DFT results

MgAs2 (I4_122) by AMSET without the carriers' screening of phonons (r2SCAN's bands fitted to HSE06's, with spin-orbit coupling) -> mobility of electrons at 600 K by AMSET 180 cm²/(V s), peak power factor with electrons at 600 K by AMSET 7.5 μW/(cm K²), Seebeck coefficient with 10¹⁹ electrons per cm³ at 600 K by AMSET -185 μV/K, peak figure of merit with electrons at 600 K for an assumed lattice 0.35, mobility of electrons at 600 K by AMSET along the second-best axis 144 cm²/(V s), rate at which polar phonons scatter electrons in the pure crystal at 600 K 49.5 per ps
ZrSnSe4 (P-3m1) by HSE06 with spin-orbit coupling -> valley splitting of the valence edge in HSE06 0.000 meV, share of Rashba's pattern in the conduction edge's spins in HSE06 0.00 %, share of Rashba's pattern in the valence edge's spins in HSE06 0.00 %
zinc-blende CuCl (F-43m) by HSE06 -> volume 20.2 Å³/atom; vs experimental value: volume 19.90 Å³/atom (diffraction)
ordered HgSe0.5S0.5 (102) (P-4m2) by LDA -> surface energy 0.33 J/m2